1. TaCr3Al2C2 (space group P3m1): DFT (r2SCAN) a 2.904 Å, unit-cell parameter c 12.94 Å, crystallographic density Dx 7.291 g/cc, mean nearest-neighbour distance 2.159 Å
2. SnPtS4 (space group P3m1), under biaxial strain of -1% in the (0001) plane: rev-vdW-DF2 a 3.585 Å, unit-cell parameter c 11.27 Å, crystallographic density Dx 5.851 g/cc, mean nearest-neighbour distance 2.484 Å, shortest bond length from Pt to its first coordination sphere 2.403 Å, distance from platinum to the furthest atom in its first coordination sphere 2.407 Å
3. LaSe2 (space group Pma2): DFT (r2SCAN) a 8.521 Å, unit-cell edge length b 4.274 Å, unit-cell parameter c 8.647 Å, crystallographic density Dx 6.262 g/cc, mean nearest-neighbour distance 2.930 Å
4. La4Cu4As3P (space group Imm2): DFT (r2SCAN) a 4.116 Å, unit-cell edge length b 17.22 Å, unit-cell parameter c 7.140 Å, crystallographic density Dx 6.991 g/cc, mean nearest-neighbour distance 2.625 Å, shortest bond length from P to its first coordination sphere 2.307 Å
5. CoNi3Si8 (space group Cmmm), under biaxial strain of +2.25% in the (010) plane: DFT (r2SCAN) a 7.728 Å, unit-cell edge length b 10.43 Å, unit-cell parameter c 3.867 Å, crystallographic density Dx 4.897 g/cc, mean nearest-neighbour distance 2.314 Å, shortest bond length from Co to its first coordination sphere 2.299 Å
6. MoO3 (space group Cmcm), under biaxial strain of -1.6% in the (100) plane: r2SCAN+rVV10 a 3.759 Å, unit-cell edge length b 13.74 Å, unit-cell parameter c 3.673 Å, crystallographic density Dx 5.041 g/cc, mean nearest-neighbour distance 1.789 Å, shortest bond length from O to its first coordination sphere 1.669 Å [measured: unstrained MoO3 (rhombic, Pnma): density = 4.7 g/cm³]
7. C6H6BIO2 (space group P-1), at p = 0.5 GPa: HSE06+D3 a 4.813 Å, unit-cell edge length b 7.098 Å, unit-cell parameter c 10.88 Å, crystallographic density Dx 2.232 g/cc, mean nearest-neighbour distance 1.177 Å, shortest bond length from B to its first coordination sphere 1.363 Å [measured: C6H6BIO2 (P-1): a = 4.913, b = 7.259, c = 11.19 Å (single crystal, 193 K, single-crystal X-ray diffraction, on the paper's own axes)]
8. La3RuSn (space group Pm-3m), at 2 GPa: DFT (r2SCAN) a 5.372 Å, crystallographic density Dx 6.816 g/cc, mean nearest-neighbour distance 2.909 Å, shortest bond length from Ru to its first coordination sphere 2.686 Å, distance from ruthenium to the furthest atom in its first coordination sphere 2.686 Å, volume strain εV -3.246 %
9. W3Au (space group Pm-3n), ε_[111] = -1.6%, uniaxial: DFT (r2SCAN) a 5.041 Å, crystallographic density Dx 19.41 g/cc, mean nearest-neighbour distance 2.595 Å, shortest bond length from Au to its first coordination sphere 2.818 Å, distance from gold to the furthest atom in its first coordination sphere 2.818 Å, mean transverse strain ε_trans 0.747 %
10. Ti2TaNbCo4Al4 (space group Cm): DFT (r2SCAN) a 5.857 Å, unit-cell edge length b 8.507 Å, unit-cell parameter c 6.794 Å, crystallographic density Dx 7.166 g/cc, mean nearest-neighbour distance 2.481 Å, interaxial angle β in the conventional cell 102.4 deg
11. Ta2W2Ru (space group I4/mmm): DFT (r2SCAN) a 3.184 Å, unit-cell parameter c 16.00 Å, crystallographic density Dx 17.02 g/cc, mean nearest-neighbour distance 2.742 Å
12. PdNiSn6 (space group P-1): DFT (PBEsol) a 5.769 Å, unit-cell edge length b 5.919 Å, unit-cell parameter c 6.585 Å, crystallographic density Dx 7.784 g/cc, mean nearest-neighbour distance 2.534 Å